Calculated properties

## CsRbCu2H4 in F-43m
DFT (LDA) results
volume per atom: 14 Å³/atom

## Sr4PdCuZn2 in P-6m2, No. 187
DFT-PBEsol results
volume per atom: 32 Å³/atom

## Mg2AsN3 in Cmc21
DFT-HSE06 results
volume per atom: 12 Å³/atom

## SnF4 in C2/c, No. 15
rVV10 results
volume per atom: 12 Å³/atom
observed: SnF4 (I4/mmm): volume 13.01 Å³/atom (diffraction)

## Ga6AlN2As5 in Cm
PET-OMat-S (machine-learned potential) results
volume per atom: 20 Å³/atom

## Cd3SbBr3 in Pm-3m
DFT-PBEsol results
volume per atom: 28 Å³/atom

## ZrCo5NiGe6 in Cmm2, No. 35, -2% biaxial strain in the (010) plane
MACE-MPA-0 (machine-learned potential) results
volume per atom: 13 Å³/atom

## ZrSn3SSe7 in Cm, No. 8
rev-vdW-DF2 results
volume per atom: 26 Å³/atom

## Co4Ni in Immm, No. 71
DFT-r2SCAN results
volume per atom: 11 Å³/atom

## Lu6ZnIn2 in P-62m, No. 189
DFT-PBEsol results
volume per atom: 25 Å³/atom

## NiSbO4 in I41md, No. 109
MACE-MPA-0 (machine-learned potential) results
volume per atom: 11 Å³/atom

## Rb2AgNbO4 in I-42m, No. 121
DFT-r2SCAN results
volume per atom: 21 Å³/atom